TbInO3 (P63cm): calculated and measured properties

Highest zone-center phonon (calculated without LO-TO splitting). Measurements give 609.8 cm⁻¹ (hexagonal ferroelectric, single crystal, 20 K, polarized Raman scattering) and 610 cm⁻¹ (at 20 K, by polarised Raman spectroscopy, on a single crystal). Calculations give 643 cm⁻¹ with r2SCAN.

Lattice constant c. In the lab it is 12.307 Å (273 K, diffraction). Calculations give 12.13 Å with LDA, 12.31 Å with vdW-DF3-opt2, 12.26 Å with PBE0, 12.32 Å with PBE+D3, 12.16 Å with HSEsol, 12.32 Å with rev-vdW-DF2, 12.36 Å with optB88-vdW, 12.24 Å with SCAN, 12.28 Å with r2SCAN, 12.44 Å with rVV10, 12.23 Å with PBEsol, 12.32 Å with optB86b-vdW, 12.26 Å with HSE06 and 12.37 Å with PBE.

Volume. Measurements give 14.14 Å³/atom (273 K, diffraction). Calculations give 14.09 Å³/atom with PBE0, 14.69 Å³/atom with BEEF-vdW, 14.2 Å³/atom with vdW-DF3-opt2, 14.12 Å³/atom with r2SCAN, 13.98 Å³/atom with PBEsol, 14.02 Å³/atom with r2SCANh, 13.61 Å³/atom with LDA, 14.99 Å³/atom with BLYP, 14.51 Å³/atom with PBE, 14.28 Å³/atom with PBE+D3, 14.01 Å³/atom with r2SCAN+D3, 14 Å³/atom with r2SCAN+rVV10, 14.09 Å³/atom with HSE06 and 14.69 Å³/atom with rVV10.

Lattice constant a. Measurements give 6.309 Å (273 K, diffraction) and 6.319 Å (hexagonal YMnO3 type). Calculations give 6.302 Å with AM05, 6.33 Å with revTPSS, 6.289 Å with SCAN, 6.309 Å with PBE0, 6.42 Å with revPBE, 6.31 Å with HSE06, 6.305 Å with vdW-DF-cx, 6.294 Å with PBEsol, 6.373 Å with PBE, 6.397 Å with BEEF-vdW, 6.234 Å with LDA, 6.31 Å with r2SCAN, 6.277 Å with r2SCAN0 and 6.321 Å with vdW-DF3-opt2.